First-principles data

Q: What does MACE-MPA-0 (machine-learned potential) give for BaRu2Ga5 (Immm) (+0.5% biaxial strain in the (001) plane)?
A: The cell volume per atom is 21 Å³ per atom.

Q: What does DFT-r2SCAN give for cubic PbZrO3 (Pm-3m)?
A: The cell volume per atom is 14 Å³ per atom.
Experiment gives PbZrO3 (Pbam) a volume of 14.25 Å³/atom (300 K, diffraction).

Task: estimate the DFT-PBEsol result for LaLuCu2O5 (Cm) (+3.6% uniaxial strain along [010]).
Answer: cell volume per atom 13 Å³ per atom

Q: What does MEAM (force field) give for Co2FeMn3 (P4/mmm)?
A: The cell volume per atom is 12 Å³ per atom.

Q: What does DFT-HSE06 give for AgRuF6 (R-3) (under uniaxial strain of -1.2% in the [0001] direction)?
A: The cell volume per atom is 17 Å³ per atom.

Q: What does rVV10 give for C14H16N2S6 (P-1) (under an applied pressure of 4 GPa) (remark: doubtful: the cell isn't fully relaxed)?
A: The cell volume per atom is 9 Å³ per atom.

Q: What does rVV10 give for Pt4NbSe8Te2 (P3m1) (under an applied pressure of 2 GPa)?
A: The cell volume per atom is 22 Å³ per atom.

Q: What does DFT-PBEsol give for Ni3MnFe (Cmcm) (remark: doubtful: the run may have ended in a false, metastable or unconverged electronic or spin state)?
A: The cell volume per atom is 11 Å³ per atom.

Task: estimate the DFT-r2SCAN result for SnMg2O3 (P2/m).
Answer: cell volume per atom 12 Å³ per atom

Task: estimate the DFT-PBEsol result for NbTaO5 (Pm).
Answer: cell volume per atom 14 Å³ per atom

Q: What does DFT (LDA) give for In2CaSb (P4/mmm)?
A: The cell volume per atom is 25 Å³ per atom.

Q: What does r2SCAN+D3(BJ) give for Pd2AgCu3 (Fddd)?
A: The cell volume per atom is 13 Å³ per atom.

Q: What does DFT-PBEsol give for Pd3ZrTe2Se6 (P1)?
A: The cell volume per atom is 22 Å³ per atom.

Q: What does DFT-r2SCAN give for HgPb4Se5 (I4/mmm)?
A: The cell volume per atom is 29 Å³ per atom.

Q: What does DFT-PBEsol give for CoFe2Zr3 (P4/mmm)?
A: The cell volume per atom is 15 Å³ per atom.

Q: What does PET-OMAD-S+D3(BJ) (machine-learned potential) give for P4SeO7 (P-1) (at 2 GPa)?
A: The cell volume per atom is 13 Å³ per atom.

Q: What does MACE-MPA-0+D3(BJ) (machine-learned potential) give for SrNiH6 (R-3m)?
A: The cell volume per atom is 9 Å³ per atom.

Task: estimate the HISS result for ZnAu (P21/m).
Answer: cell volume per atom 16 Å³ per atom
In experiments on ZnAu (Pm-3m), the volume is 16.23 Å³/atom (diffraction).

Q: What does rMS-RPBEl give for AlNiWTa (F-43m)?
A: The cell volume per atom is 15 Å³ per atom.

Task: estimate the mBEEF result for beta-beryllium oxide (+2% equibiaxial strain in (100)).
Answer: cell volume per atom 7 Å³ per atom
Experiment gives unstrained BeO (P42/mnm) a volume of 6.97 Å³/atom (diffraction).

Q: What does DFT-r2SCAN give for Co2Nb2GeSi (Pmc21) (under an applied pressure of 4 GPa)?
A: The cell volume per atom is 13 Å³ per atom.

Q: What does PET-OMAD-S (machine-learned potential) give for MgCdTe2 (Amm2) (+3% uniaxial strain along [010])?
A: The cell volume per atom is 34 Å³ per atom.

Task: estimate the DFT-r2SCAN result for Zn2Pd3NiCa4 (C2).
Answer: cell volume per atom 21 Å³ per atom

Q: What does DFT-r2SCAN give for SnIn2Cu4 (R-3m) (under an applied pressure of 12 GPa)?
A: The cell volume per atom is 15 Å³ per atom.

Q: What does DFT-HSE06 give for CuAgBaSb2 (P4/nmm)?
A: The cell volume per atom is 25 Å³ per atom.

Task: estimate the MACE-MPA-0 (machine-learned potential) result for TiHfScKO6 (F-43m).
Answer: cell volume per atom 13 Å³ per atom

Q: What does DFT-r2SCAN give for BiCuCa (P4/nmm)?
A: The cell volume per atom is 24 Å³ per atom.

Task: estimate the SevenNet-0 (machine-learned potential) result for Al2FeHf4O (P-3m1).
Answer: cell volume per atom 17 Å³ per atom

Task: estimate the HSEsol result for CuIr3Zr2Si4 (P-4m2).
Answer: cell volume per atom 15 Å³ per atom

Q: What does DFT-PBEsol give for SrCu (Pm-3m)?
A: The cell volume per atom is 25 Å³ per atom.

Q: What does DFT-r2SCAN give for SiN2 (Pa-3) (-1.2% biaxial strain in the (001) plane)?
A: The cell volume per atom is 7 Å³ per atom.

Task: estimate the PET-OMat-S (machine-learned potential) result for Mn2CdGeO6 (R3).
Answer: cell volume per atom 11 Å³ per atom